At the LC-ωPBE level, TiCl2 [R3m] shows a calculated minimum vertical band gap of 5.057 eV.
According to LDA, Cs2K2ZnAs2 [R-3m] has a calculated minimum vertical band gap of 1.127 eV.
At the M06-SX level, Ba2AlNbO6 [Fm-3m] (+3% uniaxial strain along [111], other dimensions held) shows a calculated minimum vertical band gap of 4.926 eV.
According to r²SCAN, SnGeSSe [R3m] ((0001) biaxial strain, ε = +4.5%) has a calculated minimum vertical band gap of 0.431 eV.
At the HSE12s level, Si2GeSn [Cm] (uniaxial strain ε = -0.5% along [010]) shows a calculated minimum vertical band gap of 0.571 eV.
At the r2SCAN+rVV10+SOC level, wulfenite (PbMoO4) [I4_1/a] (12 GPa) shows a calculated minimum vertical band gap of 2.325 eV.
At the HSE06 level, Ga2Te5 [I4/m] (+2.25% uniaxial deformation along [100], cell otherwise fixed) shows a calculated minimum vertical band gap of 1.746 eV, a total energy per atom referenced to zero strain of 1.846 meV atom⁻¹ and a σ_uniaxial (tensile > 0) of 0.784 GPa. In the lab, Ga2Te5 (I4/m) shows a smallest direct gap of 1.36 eV (film, optical absorption corrected for scattering).
According to GGA-PBEsol, Ta2WO8 [Cm] (at the lattice parameters of V2WO8) has a calculated minimum vertical band gap of 2.135 eV.